DFT results

PBEsol run on rhombohedral Sb (R-3m) finished: a-axis length = 4.320 angstrom, c-axis lattice parameter = 11.07 angstrom, ρ_calc = 6.782 g/cm3, nearest-neighbor distance averaged over all atoms = 2.926 angstrom; vs experiment: a = 4.31 Å (trigonal), density = 6.62 g/cm³ (trigonal, 293 K)
PBE+D3(BJ) run on AlB₂N₃ (Amm2), at a pressure of 2 GPa finished: a-axis length = 6.351 angstrom, cell length b = 2.690 angstrom, c-axis lattice parameter = 14.42 angstrom, ρ_calc = 2.444 g/cm3, nearest-neighbor distance averaged over all atoms = 1.543 angstrom, shortest N nearest-neighbour distance = 1.357 angstrom
PBEsol run on Ba₂O₆SnZr (P4/mmm), (110) in-plane biaxial strain of +2.4% finished: a-axis length = 5.891 angstrom, c-axis lattice parameter = 4.273 angstrom, ρ_calc = 6.507 g/cm3, nearest-neighbor distance averaged over all atoms = 2.256 angstrom, shortest Ba nearest-neighbour distance = 2.945 angstrom, d_max from Ba to its first coordination shell = 3.010 angstrom
PBEsol run on GaIn₆P₇ (R3m), (0001) in-plane biaxial strain of -1.6% finished: a-axis length = 4.049 angstrom, c-axis lattice parameter = 71.27 angstrom, ρ_calc = 4.803 g/cm3, nearest-neighbor distance averaged over all atoms = 2.483 angstrom, shortest In nearest-neighbour distance = 2.508 angstrom, d_max from In to its first coordination shell = 2.548 angstrom
PBE run on CoFe₂Mn (Pmmm), uniaxial strain ε = -0.75% along [100] finished: a-axis length = 2.794 angstrom, cell length b = 4.026 angstrom, c-axis lattice parameter = 4.037 angstrom, ρ_calc = 8.246 g/cm3, nearest-neighbor distance averaged over all atoms = 2.450 angstrom, shortest Mn nearest-neighbour distance = 2.450 angstrom
PBEsol run on CoFe₃ (P4/mmm), (001) in-plane biaxial strain of -1.5% finished: a-axis length = 2.754 angstrom, c-axis lattice parameter = 5.724 angstrom, ρ_calc = 8.659 g/cm3, nearest-neighbor distance averaged over all atoms = 2.415 angstrom, shortest Co nearest-neighbour distance = 2.412 angstrom, d_max from Co to its first coordination shell = 2.412 angstrom
r2SCAN run on Al₂AsGaSr (P3m1) finished: a-axis length = 4.233 angstrom, c-axis lattice parameter = 7.534 angstrom, ρ_calc = 4.065 g/cm3, nearest-neighbor distance averaged over all atoms = 2.649 angstrom
PBE run on Ru₂TaTi (Fm3̄m), at a pressure of 3 GPa finished: a-axis length = 6.230 angstrom, ρ_calc = 11.84 g/cm3, nearest-neighbor distance averaged over all atoms = 2.698 angstrom, shortest Ti nearest-neighbour distance = 2.698 angstrom, d_max from Ti to its first coordination shell = 2.698 angstrom, relative volume change = -1.240 %
PBEsol run on CN₃Nb₄ (P3̄m1), (112̄0) in-plane biaxial strain of -2.4% finished: a-axis length = 2.943 angstrom, c-axis lattice parameter = 10.68 angstrom, ρ_calc = 8.653 g/cm3, nearest-neighbor distance averaged over all atoms = 2.142 angstrom, shortest Nb nearest-neighbour distance = 2.139 angstrom, d_max from Nb to its first coordination shell = 2.215 angstrom
PBEsol run on LaLuO₃ (P3m1), (0001) in-plane biaxial strain of -0.8% finished: a-axis length = 3.699 angstrom, c-axis lattice parameter = 5.909 angstrom, ρ_calc = 8.581 g/cm3, nearest-neighbor distance averaged over all atoms = 2.253 angstrom, shortest O nearest-neighbour distance = 2.127 angstrom, d_max from O to its first coordination shell = 3.096 angstrom
PBEsol run on NbTi3Si4 (Pmmm), -1.2% biaxial strain in the (001) plane finished: a-axis length = 3.506 angstrom, cell length b = 4.262 angstrom, c-axis lattice parameter = 7.658 angstrom, ρ_calc = 5.062 g/cm3, nearest-neighbor distance averaged over all atoms = 2.586 angstrom, shortest Si nearest-neighbour distance = 2.568 angstrom
PBE run on V2Rh3Pd3 (P63/mmc) finished: a-axis length = 5.442 angstrom, c-axis lattice parameter = 8.853 angstrom
PBE run on ErNdFe12P7 (P-6) finished: a-axis length = 8.979 angstrom, c-axis lattice parameter = 3.658 angstrom
PBE+D3(BJ) run on GaIn₃Se₃Te (P3m1), at a pressure of 0.5 GPa finished: a-axis length = 4.018 angstrom, c-axis lattice parameter = 16.62 angstrom, ρ_calc = 5.564 g/cm3, nearest-neighbor distance averaged over all atoms = 2.643 angstrom, shortest Te nearest-neighbour distance = 2.793 angstrom, d_max from Te to its first coordination shell = 2.793 angstrom
PBE run on BrO₂Ta (P4/mmm) finished: a-axis length = 3.892 angstrom, c-axis lattice parameter = 5.311 angstrom, ρ_calc = 6.045 g/cm3, nearest-neighbor distance averaged over all atoms = 2.123 angstrom
r2SCAN run on TiW (R-3m) finished: a-axis length = 2.851 angstrom, c-axis lattice parameter = 14.06 angstrom, ρ_calc = 11.66 g/cm3, nearest-neighbor distance averaged over all atoms = 2.851 angstrom
rVV10 run on Al₂NP (P6̄m2) finished: a-axis length = 3.624 angstrom, c-axis lattice parameter = 7.466 angstrom, ρ_calc = 1.935 g/cm3, nearest-neighbor distance averaged over all atoms = 2.092 angstrom
PBEsol run on ScTi3C4 (Cmmm), +1.5% biaxial strain in the (010) plane finished: a-axis length = 6.279 angstrom, cell length b = 8.676 angstrom, c-axis lattice parameter = 3.130 angstrom, ρ_calc = 4.609 g/cm3, nearest-neighbor distance averaged over all atoms = 2.157 angstrom, shortest Sc nearest-neighbour distance = 2.215 angstrom
PBEsol run on InGaO3 (Cm), +3% uniaxial strain along [010] finished: a-axis length = 12.08 angstrom, cell length b = 3.275 angstrom, c-axis lattice parameter = 6.399 angstrom, ρ_calc = 6.356 g/cm3, nearest-neighbor distance averaged over all atoms = 1.962 angstrom, shortest Ga nearest-neighbour distance = 1.893 angstrom
PBE run on F₂HNa₃ (C2/m), uniaxial strain ε = +1.6% along [100] finished: a-axis length = 10.77 angstrom, cell length b = 4.713 angstrom, c-axis lattice parameter = 6.688 angstrom, ρ_calc = 2.233 g/cm3, nearest-neighbor distance averaged over all atoms = 2.352 angstrom, shortest F nearest-neighbour distance = 2.346 angstrom
PBEsol run on Mg2TlInI8 (Cmmm) finished: a-axis length = 9.949 angstrom, cell length b = 10.20 angstrom, c-axis lattice parameter = 9.033 angstrom, ρ_calc = 5.010 g/cm3, nearest-neighbor distance averaged over all atoms = 2.950 angstrom
PBE run on Pb₆S₅Se (P3̄m1) finished: a-axis length = 4.269 angstrom, c-axis lattice parameter = 20.92 angstrom, ρ_calc = 7.453 g/cm3, nearest-neighbor distance averaged over all atoms = 3.012 angstrom, shortest S nearest-neighbour distance = 3.004 angstrom, d_max from S to its first coordination shell = 3.008 angstrom
rev-vdW-DF2 run on BInN₂ (R32), at a pressure of 12 GPa finished: a-axis length = 5.064 angstrom, c-axis lattice parameter = 17.96 angstrom, ρ_calc = 5.759 g/cm3, nearest-neighbor distance averaged over all atoms = 1.610 angstrom
PBE+U run on CrO₃Tl₂ (Cmcm) finished: a-axis length = 9.909 angstrom, cell length b = 12.47 angstrom, c-axis lattice parameter = 3.980 angstrom
LDA run on Ga3PAsSb (Imm2) finished: a-axis length = 4.022 angstrom, cell length b = 4.023 angstrom, c-axis lattice parameter = 17.02 angstrom, ρ_calc = 5.269 g/cm3, nearest-neighbor distance averaged over all atoms = 2.433 angstrom
r2SCAN run on ordered Hf₀.₂₅Zr₀.₇₅C (Pm3̄m), uniaxial strain ε = -2% along [111] finished: a-axis length = 4.676 angstrom, ρ_calc = 8.129 g/cm3, nearest-neighbor distance averaged over all atoms = 2.338 angstrom, shortest Hf nearest-neighbour distance = 2.338 angstrom, d_max from Hf to its first coordination shell = 2.338 angstrom, mean transverse normal strain = 0.433 %
LDA run on Ga4N3Cl3, sheet, -1% uniaxial strain along a shortest lattice vector finished: a-axis length = 3.194 angstrom, cell length b = 16.14 angstrom, nearest-neighbor distance averaged over all atoms = 1.940 angstrom, distance between the outermost atomic planes = 5.532 angstrom, shortest Cl nearest-neighbour distance = 2.105 angstrom, d_max from Cl to its first coordination shell = 2.274 angstrom
PBE run on SrAl2ZrO6 (R32), at 12 GPa finished: a-axis length = 5.207 angstrom, c-axis lattice parameter = 12.57 angstrom, ρ_calc = 5.550 g/cm3, nearest-neighbor distance averaged over all atoms = 1.936 angstrom, shortest Zr nearest-neighbour distance = 2.064 angstrom, d_max from Zr to its first coordination shell = 2.064 angstrom
PBEsol run on clinopyroxene GeMgO₃ finished: a-axis length = 9.620 angstrom, cell length b = 8.951 angstrom, c-axis lattice parameter = 5.179 angstrom, ρ_calc = 4.396 g/cm3, nearest-neighbor distance averaged over all atoms = 1.806 angstrom, conventional-cell β = 100.8 °; vs experiment: a = 9.59, b = 8.923, c = 5.155 Å (high clinopyroxene, 40 K, X-ray powder diffraction, on the paper's own axes); GeMgO3 (ilmenite, R-3): density = 4.97 g/cm³
PBE run on AuPdSn₈ (C222) finished: a-axis length = 6.635 angstrom, cell length b = 11.79 angstrom, c-axis lattice parameter = 6.551 angstrom, ρ_calc = 8.117 g/cm3, nearest-neighbor distance averaged over all atoms = 2.843 angstrom, shortest Au nearest-neighbour distance = 2.913 angstrom
PBE run on HfSi₈Ti₃Zr₄ (Pm) finished: a-axis length = 6.833 angstrom, cell length b = 3.741 angstrom, c-axis lattice parameter = 10.43 angstrom, ρ_calc = 5.682 g/cm3, nearest-neighbor distance averaged over all atoms = 2.558 angstrom, conventional-cell β = 90.23 °
rev-vdW-DF2 run on GeSi4C5 (R3m) finished: a-axis length = 2.714 angstrom, c-axis lattice parameter = 50.95 angstrom, ρ_calc = 3.755 g/cm3, nearest-neighbor distance averaged over all atoms = 1.893 angstrom, shortest Ge nearest-neighbour distance = 2.602 angstrom, d_max from Ge to its first coordination shell = 2.714 angstrom